Calculated properties

ZrNbV4 [F-43m], uniaxial [111] strain of +0.5%
functional: rVV10
density of states within about 0.2 eV of the Fermi level: 1.804 states/eV per atom

δ-tungsten carbide, uniaxial [0001] strain of +0.8%
functional: WC
density of states within about 0.2 eV of the Fermi level: 0.144 states/eV per atom

NbSi [Pnma]
functional: r2SCAN+rVV10
density of states within about 0.2 eV of the Fermi level: 0.514 states/eV per atom

InGa3BAs5 [R3m]
functional: PBEsol
density of states within about 0.2 eV of the Fermi level: 0.033 states/eV per atom

bismuth oxytelluride (Bi2O2Te) [I4/mmm]
functional: LDA
density of states within about 0.2 eV of the Fermi level: 0.069 states/eV per atom

ordered ScSe0.5Te0.5 [P6_3/mmc]
functional: WC
density of states within about 0.2 eV of the Fermi level: 0.578 states/eV per atom

LaFe2SbAs [Cmcm]
functional: rev-vdW-DF2
density of states within about 0.2 eV of the Fermi level: 0.995 states/eV per atom
spin polarisation near the Fermi level: -46.23 %
largest spin moment on one atom: 1.757 μB

LaCdSi [I4_1md]
functional: PBEsol
density of states within about 0.2 eV of the Fermi level: 0.653 states/eV per atom
shear modulus (Hill average): 46.84 GPa
Young's modulus (Hill average): 116.6 GPa
elastic constant C11: 126.6 GPa
elastic constant C12: 44.24 GPa
elastic constant C13: 48.23 GPa

LaTiIr2Ga [I-4m2]
functional: MS-PBEl
density of states within about 0.2 eV of the Fermi level: 0.779 states/eV per atom

V3W5 [Im-3m]
functional: optB86b-vdW
density of states within about 0.2 eV of the Fermi level: 0.541 states/eV per atom

TaWS3Te [P3m1]
functional: SCAN+rVV10
density of states within about 0.2 eV of the Fermi level: 0.430 states/eV per atom

Mo2WB2 [P4/mbm]
functional: HSE06
density of states within about 0.2 eV of the Fermi level: 0.398 states/eV per atom

CoCuIn3 [P3m1], (11-20)-plane biaxial strain: +3%, cell clamped out of plane
functional: v2-sregTM
density of states within about 0.2 eV of the Fermi level: 0.410 states/eV per atom

ZrWTi2Si4 [Pm]
functional: HSE06
density of states within about 0.2 eV of the Fermi level: 0.385 states/eV per atom

Nb3RuCN3 [Pm]
functional: PBEsol
density of states within about 0.2 eV of the Fermi level: 0.416 states/eV per atom

TiVW2 [P4/mmm]
functional: r2SCAN
density of states within about 0.2 eV of the Fermi level: 1.223 states/eV per atom
mean Fermi velocity: 4.412 10⁵ m/s
Drude plasma energy (mean over directions): 7.312 eV
Drude plasma energy (in the basal plane): 7.597 eV
Drude plasma energy (along c): 6.708 eV
resistivity times mean free path, ρλ (mean over directions): 5.020 10⁻¹⁶ Ω m²

L12 Mn3Ge [Pm-3m], +2.4% uniaxial strain along [001], other dimensions held
functional: r2SCAN+SOC
density of states within about 0.2 eV of the Fermi level: 0.705 states/eV per atom
largest spin moment on one atom: 3.236 μB
largest orbital moment on one atom, in size: 0.003 μB
measured: unstrained Mn3Ge (Pm-3m): ordered moment 0.87 μB (powder, for Mn, saturation magnetisation per Mn)

TiIr2Al [Fm-3m], on the lattice of TiCo2Al
functional: rVV10
density of states within about 0.2 eV of the Fermi level: 1.129 states/eV per atom
mean Fermi velocity: 2.361 10⁵ m/s

ZrGa2Al3 [P-4m2]
functional: r2SCAN
density of states within about 0.2 eV of the Fermi level: 0.356 states/eV per atom

FeCo2Al4 [I4/mmm]
functional: PBEsol+SOC
density of states within about 0.2 eV of the Fermi level: 0.445 states/eV per atom
largest spin moment on one atom: 0.106 μB
largest orbital moment on one atom, in size: 0.003 μB

IrGa2 [Immm]
functional: HSE06
density of states within about 0.2 eV of the Fermi level: 0.141 states/eV per atom
shear modulus (Hill average): 107.4 GPa
Young's modulus (Hill average): 271.9 GPa
Poisson's ratio (Hill average): 0.266
longitudinal speed of sound in a polycrystal: 5.116 km/s
transverse speed of sound in a polycrystal: 2.890 km/s

B2 CoGa, (111) in-plane biaxial strain of +2%
functional: r2SCAN-L
density of states within about 0.2 eV of the Fermi level: 0.723 states/eV per atom
mean Fermi velocity: 2.482 10⁵ m/s
energy relative to the unstrained cell: 9.541 meV/atom
mean in-plane stress, positive in tension: 7.394 GPa

TiZr4Zn3 [P4/mmm]
functional: r2SCAN
remark: doubtful: it relaxed to a cell whose proportions differ from the given one's by over 8%
density of states within about 0.2 eV of the Fermi level: 0.778 states/eV per atom

NbWSSe3 [P3m1]
functional: GFN1-xTB (tight binding)
density of states within about 0.2 eV of the Fermi level: 0.789 states/eV per atom

ordered Sn0.5Ge0.25Si0.25 [P3m1]
functional: HSE06
density of states within about 0.2 eV of the Fermi level: 0.102 states/eV per atom

Ti4Se5 [I4/m]
functional: AM05
density of states within about 0.2 eV of the Fermi level: 0.909 states/eV per atom

MgNb2Ni3 [P4/mmm], fixed MgNb2Ir3 cell
functional: r2SCAN
density of states within about 0.2 eV of the Fermi level: 1.084 states/eV per atom

CuP [Cmcm], fixed RuP cell
functional: HSE12s+SOC
density of states within about 0.2 eV of the Fermi level: 0.322 states/eV per atom

Ti4N3 [Cmmm], uniaxial [010] strain of -2.25%
functional: HSE06
density of states within about 0.2 eV of the Fermi level: 0.369 states/eV per atom
energy relative to the unstrained cell: 5.273 meV/atom
uniaxial stress, positive in tension: -7.353 GPa

PdAl2 [Fm-3m]
functional: PBEsol
density of states within about 0.2 eV of the Fermi level: 0.385 states/eV per atom
mean Fermi velocity: 10.59 10⁵ m/s

beryllium (Be) [P6_3/mmc], sheared by +5.4% between the [0001] and [11-20] axes
functional: HSE06
density of states within about 0.2 eV of the Fermi level: 0.055 states/eV per atom

InGa2B2Sb5 [R3m]
functional: PBEsol
density of states within about 0.2 eV of the Fermi level: 0.119 states/eV per atom
shear modulus (Hill average): 32.25 GPa
Young's modulus (Hill average): 81.97 GPa
elastic constant C11: 97.72 GPa
elastic constant C12: 35.01 GPa
elastic constant C13: 35.45 GPa